Calculated properties

[r2SCANh] Ba2HgWO6 in Fm-3m: theoretical band gap = 3.64 eV
[r2SCAN meta-GGA] Y2Cu3Zn14 in R-3m, no spin: theoretical band gap = 0.00 eV
[r2SCAN meta-GGA] CaEu4Br4F6 in I4mm: theoretical band gap = 0.54 eV
[HSEsol] Li2CaGeO4 in I-42m: theoretical band gap = 6.26 eV
[HSE06 hybrid DFT] Ba3Ho4O9 in R32 (remark: 4f levels left out): theoretical band gap = 4.80 eV
[r2SCANh] NaLaAlF7 in P21: theoretical band gap = 8.94 eV
[r2SCAN+U] KMoO(PO4)Cl in P4/nmm: theoretical band gap = 2.34 eV
[HSE06 hybrid DFT] Cu2ZnSiSe4 in Pmn21: theoretical band gap = 1.73 eV [experiment: band gap 2.35 eV (roughly, a direct gap, at room temperature, by electrolyte electroreflectance, on a single crystal)]
[DD-r2SCANH with spin-orbit coupling] K2MoO4 in C2/m: theoretical band gap = 8.15 eV
[r2SCANh] AgPa(BO3)2 in R-3: theoretical band gap = 3.61 eV
[HSE06 hybrid DFT] AuSbTe in C2/c: theoretical band gap = 0.43 eV
[r2SCAN+rVV10] ScBe3As3 in P63/mmc: theoretical band gap = 0.00 eV
[r2SCAN+rVV10] SnGeS2 in P21/c: theoretical band gap = 1.27 eV
[DD-r2SCANH with spin-orbit coupling] BiGa(BO3)2 in R-3: theoretical band gap = 5.40 eV
[HSE06 hybrid DFT] LiTaOCl4 in C2/c: theoretical band gap = 4.16 eV
[HSE06 hybrid DFT] AgScSe2 in C2: theoretical band gap = 1.61 eV